Crystal, Symmetry, Case, Functional, Remark, Result, observed
HfTe2, P-3m1, -1.5% uniaxial strain along [1-100], r²SCAN+rVV10, -, atomic volume 30.6 Å³/atom, -
CuPt-ordered Ga₂PAs, -, -, PBEsol, -, wavenumber of the lowest-lying optical phonon at the Brillouin zone centre (negative if imaginary) 69.20 1/cm, -
CdI2-type SnSe₂, -, "+3.6% shear, axes [1-100] and [0001]", r²SCAN+D3(BJ), -, strain energy per atom 0.876 meV atom⁻¹; shear stress τ 0.278 GPa, -
HfTiSi₂, P2₁/m, "+2.4% (001) biaxial strain, out-of-plane dimension fixed", PET-OMat-S (machine-learned potential), -, strain energy per atom 19.53 meV atom⁻¹; average of the two in-plane principal stresses (tension taken as positive) 7.614 GPa, -
ZrNbO₄, P4/mmm, -, r2SCAN, -, electronic density of states near the Fermi level (within about 0.2 eV) 0.752 states/eV per atom, -
hexagonal Na₃Bi, P6₃/mmc, -, rVV10, doubtful: it includes the strain energy of another functional's geometry, formation energy -0.40 eV per atom, "formation enthalpy = -180 kJ/mol (powder, experimental enthalpy quoted from thermochemical tables)"
LaAgSeTe, R3m, -, r²SCAN+D3(BJ), doubtful: the cell's symmetry or starting geometry may have kept it from a lower structure, me* 0.64 mₑ, -
Al₂SeS, P3m1, "+1.6% (0001) biaxial strain, out-of-plane dimension fixed", PBE+D3(BJ), -, wavenumber of the lowest-lying optical phonon at the Brillouin zone centre (negative if imaginary) 23.75 1/cm, -
ilmenite CdSnO₃, R-3, [0001] axis strained uniaxially by -1.5%, LDA, -, average lateral strain 0.374 %, -
demicheleite-(I) (BiSI), Pnma, [100] axis strained uniaxially by -1.5%, PET-OMAD-S+D3(BJ) (machine-learned potential), -, strain energy per atom 0.852 meV atom⁻¹; axial stress under uniaxial loading (tensile positive) -0.687 GPa, -
Cu₂Al₃, P-3m1, "+1.6% (0001) biaxial strain, out-of-plane dimension fixed", EAM (force field), -, strain energy per atom 5.008 meV atom⁻¹; average of the two in-plane principal stresses (tension taken as positive) 2.994 GPa, -
CdHgPCl, Pmm2, +2.4% biaxial strain in the (010) plane, PBE, without LO-TO splitting, highest phonon wavenumber at q = 0 (without LO–TO splitting) 363 1/cm, -
ScNbO4, P-4m2, at 8 GPa, PBE, -, atomic volume 10.4 Å³/atom, -
InGa₂BN₄, Cm, 5 GPa, PBE+D3(BJ), -, atomic volume 10.7 Å³/atom, -
Co₂TiWO₈, Amm2, -, PET-OMat-S (machine-learned potential), not the ground state, B0 62 GPa, -
CaMnSi, P4/nmm, -, MACE-MPA-0 (machine-learned potential), doubtful: it relaxed to a cell whose proportions differ from the given one's by over 8%, atomic volume 20.7 Å³/atom, volume = 20.81 Å³/atom (diffraction)